- Lu4S3O4 (Amm2): r²SCAN average volume per atom 15.9 Å3/atom
- TlKHgTe (thallium potassium mercury telluride) (F-43m, #216): AM05 average volume per atom 31.9 Å3/atom
- PbSnCd2Ge2P2As2 (P1, #1): vdW-DF2 average volume per atom 28.5 Å3/atom
- TaCs2OBrCl4 (I4mm, #107): LDA average volume per atom 27.0 Å3/atom
- Tl2PtCl6 (thallium platinum chloride) (Fm-3m, #225): r²SCAN average volume per atom 26.3 Å3/atom [observed: volume = 25.79 Å³/atom (diffraction)]
- TiP2O6F2 (P-3m1, #164), biaxially strained by -0.75% in the (0001) plane: SevenNet-l3i5+D3(BJ) (machine-learned potential) average volume per atom 13.0 Å3/atom
- CsRbLiAlH6 (P3m1): mBEEF average volume per atom 16.4 Å3/atom
- AuCsClF2 (C2/m, #12): PBEsol+D3(BJ) average volume per atom 24.9 Å3/atom
- ZnC2N2S2 (C2/m, #12): LDA average volume per atom 15.9 Å3/atom
- MgCu2SiS2Te2 (Fmm2, #42): HSE06 average volume per atom 23.0 Å3/atom
- InGeSb2 (R-3m, #166): LDA average volume per atom 25.0 Å3/atom
- In2SiBi2 (C2/m): PET-OMat-S (machine-learned potential) average volume per atom 29.4 Å3/atom
- BSH (P21/m, #11): rVV10 average volume per atom 13.1 Å3/atom
- SnGeSeTe (P4mm, #99), at a pressure of 4.5 GPa: HSE06 average volume per atom 25.7 Å3/atom
- Ga4Sn2TeS (I-4): PBEsol average volume per atom 27.1 Å3/atom
- SrMg4S3O2 (Cm): r²SCAN average volume per atom 16.3 Å3/atom
- ordered RuSi0.5Ge1.5 (P3m1, #156): PBEsol average volume per atom 16.5 Å3/atom
- intermetallic NbAuLi (Cmme, #67): HSE06 average volume per atom 16.9 Å3/atom
- Li3Ag2AuF6 (C2/m): PBEsol average volume per atom 11.8 Å3/atom
- As2Se3 (P-3m1, #164): HSE06+D3 average volume per atom 23.2 Å3/atom [observed: As2Se3 (P21/c): volume = 25.93 Å³/atom (diffraction)]
- GaB2Sb3 (P3m1, #156): PET-OMAD-S (machine-learned potential) average volume per atom 20.9 Å3/atom
- BaLaSi2 (barium lanthanum silicide) (Cmcm, #63): r²SCAN average volume per atom 29.2 Å3/atom
- AuCs4HCl2 (P2/m, #10): PET-MAD-S 1.6 (machine-learned potential) average volume per atom 41.7 Å3/atom
- ZrTiGe2 (P2/m): HSE06 average volume per atom 17.5 Å3/atom
- MgIn2SnAs4 (magnesium indium tin arsenide) (I-42m, #121), at a pressure of 2 GPa: SCAN+rVV10 average volume per atom 26.8 Å3/atom
- Pt5Pd (P4/mmm): EAM (force field) average volume per atom 15.0 Å3/atom
- rutile TiO2 (P42/mnm, #136): PBEsol average volume per atom 10.4 Å3/atom [observed: volume = 10.39 Å³/atom (300 K, diffraction)]
- intermetallic Ti3PtZn2 (P-3m1, #164): PBEsol average volume per atom 15.1 Å3/atom
- Ga2Te3 (gallium telluride) (I41md, #109), biaxially strained by +1.5% in the (001) plane: optPBE-vdW average volume per atom 37.4 Å3/atom
- BiSBr (P21/m, #11), biaxially strained by +1.6% in the (100) plane: rVV10 average volume per atom 30.9 Å3/atom [observed: unstrained BiSBr (Pnma): volume = 26.00 Å³/atom (diffraction)]
- BaSr2Pb3Se6 (barium strontium lead selenide) (C2/m, #12): PBEsol average volume per atom 30.1 Å3/atom
- Sc3Sb2 (scandium antimonide) (R-3m, #166): r²SCAN average volume per atom 25.9 Å3/atom